Within HSE12s, L12 TiAl3 (Pm-3m) (+1% uniaxial strain along [110], other dimensions held) is found to have a mean density of states in a window of roughly ±0.2 eV centred on EF of 0.501 states/eV per atom, a mean Fermi velocity ⟨vF⟩ of 5.806 10⁵ m/s, a strain energy per atom of 0.986 meV per atom and a uniaxial stress σ (positive in tension) of 2.082 GPa. monoclinic Li2ThGeSe3S (Pm, no. 6) was studied in GGA-PBEsol, where its electron effective mass equals 0.71 m₀. Within GGA-PBEsol, rhombohedral B7P2As3Sb2 (R3m, no. 160) (+3.6% biaxial strain in the (11-20) plane) (remark: without LO-TO splitting) is found to have an ω_max(Γ) of 703 cm⁻¹. YAuF6 (R-3) was studied in GGA-PBEsol (remark: doubtful), where its mean density of states in a window of roughly ±0.2 eV centred on EF equals 0.903 states/eV per atom. Within rev-vdW-DF2, hexagonal Ti2VAlC2 (P6_3mc, no. 186) is found to have an atomic volume of 12.0 A^3/atom. Within GGA-PBEsol, rhombohedral Zr3VC2N2 (R-3m, no. 166) (remark: not the ground state; doubtful; without LO-TO splitting) is found to have an ω_max(Γ) of 670 cm⁻¹. Within r²SCAN, trigonal La2Ag2SiZn (P3m1, no. 156) (on the lattice of La2Ag2SiSn) (remark: doubtful: two programs disagree under PBEsol) is found to have a mean nearest-neighbor separation of 2.887 Å. Zr6ZnP2 (P-62m) was studied in MS2, where its mean density of states in a window of roughly ±0.2 eV centred on EF equals 0.790 states/eV per atom. Within r²SCAN, tetragonal Cu4Sn (I4/m, no. 87) (+1.6% biaxial strain in the (001) plane, other dimensions held) is found to have a lowest optical-branch frequency at the BZ center (negative for an imaginary mode) of 90.46 cm⁻¹. monoclinic NaH2I (P2_1/m, no. 11) was studied in r2SCAN+D3(BJ) (remark: doubtful), where its lattice constant c equals 9.467 Å. tetragonal TiZrGe (P4/nmm, no. 129) was studied in HSE, where its atomic volume equals 18.3 A^3/atom. Within rev-vdW-DF2, rhombohedral Si2Cl (R-3m, no. 166) (remark: without LO-TO splitting) is found to have an ω_max(Γ) of 564 cm⁻¹. Within HSE, tetragonal CuSbAs2 (I-42d, no. 122) is found to have an E_form of 0.03 eV per atom. Within GGA-PBEsol, Li5PS (P4/mmm) is found to have a hole conductivity effective mass (directional harmonic mean) of 0.431 m₀, a Hill-averaged shear modulus GH of 38.63 GPa, an E_VRH of 89.39 GPa, a C11 of 108.3 GPa and a C12 of -1.12 GPa. orthorhombic SrS3 (strontium trisulfide) (Aea2, no. 41) was studied in PBEsol+D3, where its E_form equals -1.29 eV per atom. Hg5Se3Te2 (R3m) was studied in HSE, where its E_form equals -0.29 eV per atom. Within r2SCAN+rVV10, tetragonal Nb2CrZn (P4/mmm, no. 123) is found to have an E_form of 0.05 eV per atom. Within EAM (force field), hexagonal Ta4Pt3 (P6/mmm, no. 191) is found to have an atomic volume of 17.4 A^3/atom. Within r²SCAN, tetragonal Sc2MoO6 (I-42m, no. 121) is found to have an electron effective mass of 2.55 m₀. tetragonal LaZrBi (P4/nmm, no. 129) was studied in N12, where its E_form equals -0.64 eV per atom. Within PET-MAD-S 1.6 (machine-learned potential), ε-FeSi-type nickel monosilicide (+2.4% uniaxial strain along [001], other dimensions held) is found to have a strain energy per atom of 3.075 meV per atom and a uniaxial stress σ (positive in tension) of 3.626 GPa. trigonal GaAlAs2 (P3m1, no. 156) (+1.5% biaxial strain in the (0001) plane) was studied in r²SCAN, where its atomic volume equals 23.4 A^3/atom. Within rVV10, Nb2TiSnS8 (P-1) is found to have an E_form of -1.01 eV per atom. wurtzite cadmium selenide (P6_3mc, no. 186) was studied in LMBJ, where its calculated band gap equals 1.99 eV. In the lab, it shows a band gap of 1.7 eV (bulk). Ga2Al3PSb4 (R3m) was studied in r²SCAN, where its atomic volume equals 27.3 A^3/atom. orthorhombic Mo2Ru3Ir2Rh (Amm2, no. 38) was studied in GGA-PBEsol, where its lowest optical-branch frequency at the BZ center (negative for an imaginary mode) equals 118.0 cm⁻¹, its electron-phonon coupling constant λ equals 0.257 and its electron mean free path at room temperature equals 13.40 nm. L21 MnPd2In (at 2.5 GPa) was studied in GGA-PBEsol, where its atomic volume equals 15.4 A^3/atom. Within GGA-PBEsol, orthorhombic Sn3Si2Ge (Imm2, no. 44) (-1.5% biaxial strain in the (001) plane) is found to have a strain energy per atom of 3.959 meV per atom and a mean in-plane stress (negative in compression) of -1.573 GPa. Within PET-MAD-S 1.6 (machine-learned potential), trigonal InAl2P3 (P3m1, no. 156) (-0.5% biaxial strain in the (0001) plane) is found to have an atomic volume of 22.0 A^3/atom. Within MS2, δ-AuSn (P63/mmc) (-0.5% uniaxial strain along [0001]) is found to have an atomic volume of 22.3 A^3/atom. In experiments on unstrained AuSn (P63/mmc), the volume is 22.35 Å³/atom (diffraction). Within r²SCAN, tetragonal Zr6CO5 (P4/mmm, no. 123) is found to have an E_form of -2.35 eV per atom. Within r²SCAN, orthorhombic LaAg3Si2 (Cmmm, no. 65) is found to have an electron-phonon coupling constant λ of 0.934 and an electron mean free path at room temperature of 5.073 nm.